{"compound": "NaTl-type LiIn", "measured": "volume = 19.53 Å³/atom (diffraction)", "method": "r2SCAN meta-GGA", "volume [Å^3/atom]": 19.9}